First-principles data

Task: estimate the PBEsol result for full-Heusler TiNi$_{2}$Sn.
Answer: calculated band gap 0.00 eV
Experiment gives TiNi2Sn (Fm-3m) a band gap of 0 eV (Heusler, a metal, no gap).

Q: What does SevenNet-0 (machine-learned potential) give for FeNiB2 [Pmn21] (-1% biaxial strain in the (001) plane)?
A: The total energy per atom referenced to zero strain is 1.470 meV per atom and the mean in-plane stress σ$_{∥}$ (positive = tensile) is -2.999 GPa.

Task: estimate the rSCAN result for scandium oxysulfide (Sc$_{2}$O$_{2}$S) [P6$_{3}$/mmc, no. 194] (uniaxial strain ∥ [1-100]: +1.5%, transverse dimensions constant).
Answer: calculated band gap 2.35 eV

Task: estimate the r2SCAN+SOC result for LaGeSn [I-4m2, no. 119].
Answer: DOS near E$_{F}$ (about ±0.2 eV) 0.406 states/eV per atom

Task: estimate the WC result for MgZnO2 [P4/mmm] (-0.75% biaxial strain in the (001) plane).
Answer: calculated direct band gap 2.858 eV
Measurements on MgZnO2 (alloy, P63mc) find a band gap of 4.5 eV (film).

Q: What does r2SCAN+rVV10 give for RhCo$_{2}$ [P-3m1, no. 164]?
A: The total magnetic moment per atom is 1.46 μ_B/atom.

Task: estimate the PBE result for tetranickel nitride (Ni$_{4}$N) [P-43m, no. 215] ((001) in-plane biaxial strain of -1%).
Answer: atomic volume 10.8 Å³ per atom

Q: What does PBE give for NaMgCo6Si4 [Imm2]?
A: The formation energy from the elements is -0.30 eV/atom.

Q: What does PBE give for a free-standing 2D crystal of CuAlPBr (+0.5% in-plane biaxial strain)?
A: The mean nearest-neighbour distance is 2.362 angstrom, the distance between the outermost atomic planes is 3.683 angstrom, the shortest Al–neighbor distance in the first coordination shell is 2.221 angstrom and the longest center-to-vertex distance in the Al coordination polyhedron is 2.221 angstrom.

Q: What does PBE give for Fe$_{6}$Co$_{6}$PtNi [P4mm, no. 99] ((100) in-plane biaxial strain of +1%)?
A: The calculated band gap is 0.00 eV.

Q: What does PET-OMat-S (machine-learned potential) give for Co$_{9}$Cu$_{5}$ [P3m1, no. 156]?
A: The Voigt–Reuss–Hill shear modulus is 71.46 GPa, the Hill-averaged Young's modulus is 187.9 GPa, the second-order elastic constant C$_{11}$ is 287.1 GPa, the second-order elastic constant C$_{12}$ is 140.5 GPa, the second-order elastic constant C$_{13}$ is 91.60 GPa and the second-order elastic constant C$_{33}$ is 303.6 GPa.

Task: estimate the PBEsol result for rhombohedral BiAlO$_{3}$ [R3c, no. 161].
Answer: calculated band gap 2.79 eV

Task: estimate the MACE-MPA-0+D3(BJ) (machine-learned potential) result for ordered Cd$_{0.5}$Hg$_{0.5}$Se [Pmn2$_{1}$, no. 31] (remark: without LO-TO splitting).
Answer: highest optical phonon frequency at Γ 176 cm-1

Task: estimate the LDA result for lithium gallate (LiGaO$_{2}$) [P4/mmm, no. 123].
Answer: energy relative to the Pna21 phase 111.2 meV per atom

Q: What does rev-vdW-DF2 give for ZnPbO$_{2}$ [P4mm, no. 99]?
A: The atomic volume is 16.4 Å³ per atom.

Q: What does PBEsol give for LaScTiBiO$_{6}$ [Pm, no. 6]?
A: The lattice parameter along the a axis is 5.191 angstrom, the b lattice parameter is 3.515 angstrom, the lattice parameter c is 7.710 angstrom, the ρ is 6.335 g/cm^3, the mean nearest-neighbour distance is 1.998 angstrom and the cell angle beta (conventional cell) is 90.20 °.

Task: estimate the LDA result for Cd2HgZnS4 [Cm].
Answer: direction-averaged hole mass m$_{h}$ (harmonic mean) 0.545 m₀

Q: What does EAM (force field) give for TaW$_{4}$Ti$_{3}$ [Cmmm, no. 65]?
A: The bulk modulus B is 189 GPa.

Q: What does PET-OMat-S (machine-learned potential) give for TiTaNb$_{2}$N$_{4}$ [P4/mmm, no. 123]?
A: The second-order elastic constant C$_{44}$ is 51.08 GPa, the Hill-averaged Poisson ratio is 0.350, the longitudinal acoustic velocity (polycrystalline average) is 6.790 km s⁻¹, the polycrystalline transverse sound velocity is 3.264 km s⁻¹ and the elastic Debye temperature θ$_{D}$ is 496.1 K.

Q: What does SevenNet-l3i5 (machine-learned potential) give for Mn$_{3}$IrN [P-4m2, no. 115] (-2.4% [100] uniaxial strain) (remark: doubtful)?
A: The total energy per atom referenced to zero strain is 3.471 meV per atom and the axial stress under uniaxial loading (tensile positive) is -4.258 GPa.

Task: estimate the PBE+D3(BJ) result for SiSSe [P3m1, no. 156].
Answer: formation energy from the elements -0.51 eV/atom

Task: estimate the PBEsol result for MgCdCr4Se8 [F-43m] (spins alternating (001) planes).
Answer: total magnetic moment per atom 0.00 μ_B/atom

Task: estimate the AM05 result for HfVO4 [Cmmm].
Answer: total magnetic moment per atom 0.17 μ_B/atom

Task: estimate the PET-OMat-S+D3(BJ) (machine-learned potential) result for HfZr$_{2}$TiO$_{8}$ [Cm, no. 8] (+0.75% [100] uniaxial strain).
Answer: atomic volume 13.6 Å³ per atom

Q: What does PET-MAD-S 1.6 (machine-learned potential) give for InSc$_{2}$F$_{9}$ [Cmmm, no. 65]?
A: The Voigt–Reuss–Hill shear modulus is 40.04 GPa, the Hill-averaged Young's modulus is 105.5 GPa, the Hill-averaged Poisson ratio is 0.317, the longitudinal acoustic velocity (polycrystalline average) is 6.957 km s⁻¹, the polycrystalline transverse sound velocity is 3.600 km s⁻¹ and the elastic Debye temperature θ$_{D}$ is 468.2 K.

Q: What does PBEsol give for lithium tantalate (LiTaO$_{3}$) [R-3c, no. 167] (remark: doubtful: it includes the strain energy of another functional's geometry)?
A: The formation energy from the elements is -2.72 eV/atom.
When LiTaO3 (hexagonal, R3c) is measured, the formation enthalpy is -1419.2 kJ/mol, or -2.9418 eV/atom (298 K).

Task: estimate the LDA result for WAsI [P-6m2].
Answer: formation energy from the elements 0.24 eV/atom

Task: estimate the PBE+U result for CaV$_{2}$SiO$_{6}$ [C2, no. 5].
Answer: max. atomic spin moment m$_{s}$ 1.930 μ_B

Q: What does PET-MAD-S 1.6 (machine-learned potential) give for Ge$_{3}$SSe$_{2}$ [P-3m1, no. 164]?
A: The atomic volume is 21.6 Å³ per atom.

Task: estimate the PBEsol result for CdHgSeTe [P3m1, no. 156] (-1.5% [0001] uniaxial strain).
Answer: mean lateral strain ε$_{lat}$ 0.456 %

Task: estimate the rVV10 result for GeBi$_{2}$Sb$_{2}$Se$_{7}$ [P3m1, no. 156] ((0001) in-plane biaxial strain of -1%).
Answer: out-of-plane strain ε$_{⊥}$ for the (0001) orientation 1.015 %

Task: estimate the r²SCAN result for HfNbN2 [C2/m].
Answer: average nearest-neighbor distance at the 6-coordinate Nb site 2.286 angstrom